DFT results

HSE06@PBE run on GeSb2SeTe3, sheet, -0.5% biaxial strain in its plane finished: computed lowest direct bandgap = 0.786 eV
PBEsol run on cubic YB6 [Pm-3m] finished: bulk modulus B = 178 GPa [experimental value: bulk modulus = 165.9 GPa (cubic CaB6-type, 300 K, synchrotron X-ray diffraction in diamond anvil cell)]
PBE+D3(BJ) run on orthorhombic As [Imma], at 2 GPa finished: computed Eg = 0.0 eV [experimental value: As (Cmce) at ambient pressure: band gap = 0.29 eV (quoted from a scanning tunnelling study)]
HSE06@PBE run on trigonal Zn8S5Se3 [P3m1] finished: computed Eg = 2.5 eV
PBE0 run on monoclinic MnPS3 [C2/m], +0.75% uniaxial strain along [010] (remark: doubtful: the result may have an error that comes from the set-up or the analysis) finished: largest atomic spin magnetic moment = 4.426 Bohr magnetons [experimental value: unstrained MnPS3 (monoclinic layered, antiferromagnetic, C2/m): ordered moment = 4.43 μB (for Mn, neutron powder diffraction)]
r2SCAN run on cubic CoZrF6, +2% biaxial strain in the (110) plane (remark: doubtful: the cells may differ in a second way, such as a distortion that only some of them made, so their differences needn't come from the stated change) finished: d_min(Zr–first shell) = 2.007 angstrom
PBE+D3(BJ) run on monoclinic InGaAl8P10 [Cm] (remark: doubtful: it includes the strain energy of another functional's geometry) finished: E_form = -0.5 eV/atom
r²SCAN+rVV10 run on tetragonal PbZrO3 [I4/m] finished: hole effective mass (harmonic mean over directions) = 1.105 m₀
EAM (force field) run on tetragonal Fe4PtNi3 [P4/mmm] finished: second-order elastic constant C44 = 96.81 GPa, Voigt-Reuss-Hill Poisson ratio ν_VRH = 0.358, polycrystalline longitudinal sound velocity = 4.506 km/s, aggregate shear-wave velocity VS = 2.118 km/s, θD from elastic constants = 314.5 K
PBEsol run on AuBr, two-dimensional crystal, +3% uniaxial strain in its plane, at right angles to a shortest lattice vector finished: b-axis length = 5.913 angstrom, vertical distance between the top and bottom atoms = 4.030 angstrom, in-plane strain perpendicular to the loading direction = -1.963 %
rSCAN run on tetragonal VWN2 [P4/mmm] finished: density of states within about 0.2 eV of the Fermi energy = 0.608 states/eV per atom, mean Fermi speed = 3.901 10⁵ m/s, electron spin polarization in an energy window around EF = 9.92 %, largest atomic spin magnetic moment = 1.835 Bohr magnetons
PBE run on Al2NCl, sheet, +1.5% biaxial strain in its plane finished: energy difference ΔE with respect to the unstrained lattice = 2.619 meV/atom, mean in-plane 2D stress (positive = tensile) = 0.820 N/m